Simulation summary

| formula | space group | case | theory | remark | result | experimental value |
|---|---|---|---|---|---|---|
| O3-LiCoO2 | - | +0.5% uniaxial strain along [0001] | PBE | - | energy relative to the unstrained cell 0.070 meV/atom; uniaxial stress, positive in tension 0.984 GPa | - |
| Na3VO4 | I-42m | +2.4% biaxial strain in the (001) plane, other dimensions held | r2SCAN0 | - | calculated smallest direct gap 6.681 eV | - |
| SiGe | No. 166 | +2% biaxial strain in the (0001) plane | Tersoff (force field) | without LO-TO splitting | highest zone-center phonon 479 cm⁻¹ | Si0.5Ge0.5 (diamond-type random alloy, Fd-3m): highest zone-centre phonon = 490 cm⁻¹ (film, 300 K, Raman scattering) |
| GeS | No. 216 | - | r2SCAN | - | calculated band gap 0.0 eV | GeS (orthorhombic layered alpha-GeS, Pnma): band gap = 1.69 eV (0 K, optical absorption) |
| lead hafnium zirconium oxide (Pb2HfZrO6) | No. 123 | on the lattice of Pb2HfTiO6 | PBE | - | calculated band gap 2.4 eV | - |
| hafnium molybdenum nitride (HfMoN2) | No. 187 | at 9 GPa | PBEsol | - | volume 10 Å³ per atom | - |
| tin zinc oxide (Sn2ZnO3) | No. 12 | - | SevenNet-l3i5 (machine-learned potential) | - | formation energy -1.2 eV per atom | - |
| zinc sulfide (ZnS) | No. 194 | - | PBE | - | formation energy -0.5 eV per atom | ZnS (phase not stated): formation enthalpy = -48.5 kcal/mol, or -1.05 eV/atom (298 K) |
| W3Mo2 intermetallic | No. 69 | - | PBEsol | - | volume 16 Å³ per atom | - |
| Al4P3As | No. 160 | - | LDA | - | calculated smallest direct gap 2.100 eV | - |
| bismuth scandium oxide (BiScO3) | No. 99 | - | PBE | doubtful: it includes the strain energy of another functional's geometry | formation energy -2.2 eV per atom | - |
| magnesium zinc oxide (MgZn3O4) | No. 8 | - | PBE | - | volume 12 Å³ per atom | - |
| indium gallium aluminum oxide (In2GaAlO6) | No. 146 | at 4 GPa | PBEsol | - | electron effective mass 0.23 electron masses | - |
| tantalum niobium nitride (TaNb3N4) | No. 166 | at 8 GPa | PBE | - | volume 11 Å³ per atom | - |
| calcium magnesium bismuth fluoride (CaMgBiF) | No. 129 | - | PET-MAD-S 1.6 (machine-learned potential) | without LO-TO splitting | highest zone-center phonon 307 cm⁻¹ | - |
| PbSi4C4Sn | No. 160 | - | PET-MAD-S 1.6 (machine-learned potential) | doubtful: it includes the strain energy of another functional's geometry | formation energy -0.1 eV per atom | - |
| lanthanum zinc carbide (LaZn3C2) | No. 191 | - | WC | - | lowest optical phonon at the zone centre (negative if imaginary) -311.1 cm⁻¹ | - |
| yttrium scandium nitride (YSc2N3) | No. 139 | +0.8% biaxial strain in the (001) plane | PBEsol | - | volume 12 Å³ per atom | - |
| Sn2PtS4Se2 | - | ultrathin sheet, +0.8% biaxial strain in its plane | PBE | - | lowest optical phonon at the zone centre (negative if imaginary) 54.53 cm⁻¹ | - |
| IrPt2NiAl4 intermetallic | No. 25 | - | PBEsol | - | density 11.51 g/cm³; mean distance to the nearest neighbour 2.549 Å; lattice constant a 2.934 Å; lattice constant b 4.288 Å; lattice constant c 8.591 Å; mean distance from the Pt site to its 8 nearest neighbours 2.632 Å | - |
| WC-type TaC | - | - | LDA | - | formation energy -0.2 eV per atom | TaC (Fm-3m): formation enthalpy = -142 kJ/mol (298 K) |
| Li2FeO3 | Cmc21 | +1% biaxial strain in the (100) plane | PBEsol | doubtful | hole mass (harmonic mean over directions) 3.673 m_e | - |
| indium aluminum antimonide (InAl2Sb3) | No. 156 | - | SevenNet-l3i5 (machine-learned potential) | - | elastic constant C44 13.03 GPa | - |
| titanium carbide (Ti8C5) | No. 166 | -1% biaxial strain in the (11-20) plane | PBEsol | - | lattice constant a 6.037 Å; lattice constant c 14.58 Å; density 4.759 g/cm³; mean distance to the nearest neighbour 2.086 Å; shortest distance from C to its first shell of neighbours 2.075 Å; longest distance from C to its first shell of neighbours 2.144 Å | unstrained Ti8C5 (trigonal ordered, R-3m): a = 6.115, c = 14.9 Å |
| palladium bromide (PdBr2) | - | ultrathin sheet | rSCAN | - | density of states within about 0.2 eV of the Fermi level 2.036 states/eV per atom | - |
| InGa2PAs2 | P3m1 | - | LDA | doubtful: the gap is so narrow that the bands may be crossed or inverted | calculated smallest direct gap 0.029 eV | - |
| MnCl2 | P42/nmc | on the lattice of ZnCl2 | SevenNet-0+D3(BJ) (machine-learned potential) | - | shear modulus (Hill average) 4.59 GPa; Young's modulus (Hill average) 13.02 GPa; elastic constant C11 45.64 GPa; elastic constant C12 17.05 GPa; elastic constant C13 22.42 GPa; elastic constant C33 28.57 GPa | - |
| lead gallium oxide (PbGa2O4) | No. 9 | - | MACE-MPA-0 (machine-learned potential) | - | volume 16 Å³ per atom | PbGa2O4 (P1): volume = 15.07 Å³/atom (diffraction) |
| platinum zirconium titanium sulfide (PtZrTiS6) | - | ultrathin sheet, +1.5% biaxial strain in its plane | PET-OMat-S (machine-learned potential) | - | energy relative to the unstrained cell 3.521 meV/atom; mean in-plane stress, positive in tension 1.030 N/m | - |
| gallium scandium indium nitride (GaScInN3) | No. 156 | - | PBE | - | lowest optical phonon at the zone centre (negative if imaginary) 102.2 cm⁻¹; mean electronic relative permittivity 9.737; long-wavelength refractive index (mean over directions) 3.120 | - |
| WTiS2Se2 | No. 187 | - | PBE+D3(BJ) | - | volume 19 Å³ per atom | - |
| Rb2PtC2 | P-3m1 | - | PET-MAD-S 1.6 (machine-learned potential) | - | volume 26 Å³ per atom | volume = 26.08 Å³/atom (diffraction) |